Simulation summary

- Ca3Cr2O5 (Immm, No. 71): r2SCAN meta-GGA ΔE_f -2.71 eV/atom
- CsF6MnTc (Imma, No. 74): r2SCAN meta-GGA ΔE_f -2.66 eV/atom
- LaNa3O3 (Pm-3m, No. 221): r2SCAN meta-GGA ΔE_f -2.21 eV/atom
- F2MoO2 (R3, No. 146): r²SCAN+rVV10 ΔE_f -2.40 eV/atom; vs experimental value: F2MoO2 (phase not stated): formation enthalpy -1200 kJ/mol (298 K)
- LuCrF5 (P-1): r²SCAN+U+rVV10 ΔE_f -3.58 eV/atom
- AlOsTaZn (F-43m, No. 216): r²SCANh ΔE_f -0.40 eV/atom
- D024 Pd3Zr (P63/mmc, No. 194): DFT (PBE) ΔE_f -0.83 eV/atom; vs experimental value: formation enthalpy -337.6 kJ/mol (powder, direct synthesis calorimetry)
- CsNaS (P4/nmm): DFT (PBE) ΔE_f -1.08 eV/atom
- BaPtSb (P-6m2, No. 187): r2SCAN meta-GGA ΔE_f -1.09 eV/atom
- BaI6Pb2 (P-6m2, No. 187): HSE06+D3 ΔE_f -1.05 eV/atom
- CuF7GaNa2 (Imma, No. 74): r2SCAN meta-GGA ΔE_f -2.67 eV/atom
- EuHfO3 (Pm-3m, No. 221): r2SCAN meta-GGA ΔE_f -3.56 eV/atom
- ordered SrHf0.5Ti0.5O3 (I4/m, No. 87): r²SCANh ΔE_f -3.56 eV/atom
- BaBi2Zn (I4/mmm, No. 139): r2SCAN meta-GGA ΔE_f -0.61 eV/atom
- As8Fe10Mn3Sc3 (P4mm, No. 99): r2SCAN meta-GGA ΔE_f -0.43 eV/atom
- K2COS2·2H2O (P1, No. 1): r2SCAN meta-GGA ΔE_f -1.07 eV/atom
- AgCsTe (P4/nmm, No. 129): r2SCAN meta-GGA ΔE_f -0.74 eV/atom
- CrK2S2 (Ibam, No. 72): r2SCAN meta-GGA ΔE_f -1.15 eV/atom
- NiMnAc2O6 (R-3): r²SCAN+U ΔE_f -2.84 eV/atom
- AlF6MgNa (Cm, No. 8): r2SCAN meta-GGA ΔE_f -3.68 eV/atom
- LiS2Sc (P-3m1, No. 164): r2SCAN meta-GGA ΔE_f -2.00 eV/atom
- Ca2Co2Si (C2/c), no spin: r2SCAN meta-GGA ΔE_f -0.07 eV/atom
- Li2BeSiO4 (I-4): r2SCAN meta-GGA ΔE_f -2.81 eV/atom
- La5Zn14 (Cmmm, No. 65): DFT (PBE) ΔE_f -0.33 eV/atom
- B4CoGd (Pbam, No. 55): r2SCAN meta-GGA ΔE_f -0.55 eV/atom
- Mg(OH)2 (Cmc21): rev-vdW-DF2 ΔE_f -1.78 eV/atom; vs experimental value: Mg(OH)2 (P-3m1): formation enthalpy -221.9 kcal/mol, or -1.9245 eV/atom (298 K, precipitated)
- As4Mg (P41212, No. 92): r2SCAN meta-GGA ΔE_f -0.30 eV/atom; vs experimental value: formation enthalpy -126 kJ/mol (298 K)
- Lu2O4Sr (P2/m, No. 10): r2SCAN meta-GGA ΔE_f -3.47 eV/atom
- Ge2InY2 (P4/mbm, No. 127): DFT (PBE) ΔE_f -0.73 eV/atom
- Rb2MoCl6 (Fm-3m): DFT (PBE) ΔE_f -1.47 eV/atom; vs experimental value: formation enthalpy -1479 kJ/mol (single crystal, 298 K)
- F6K2LiLu (Fm-3m, No. 225): r2SCAN meta-GGA ΔE_f -3.59 eV/atom
- PdSeTa5W3 (P4/nmm, No. 129): DFT (PBE) ΔE_f -0.24 eV/atom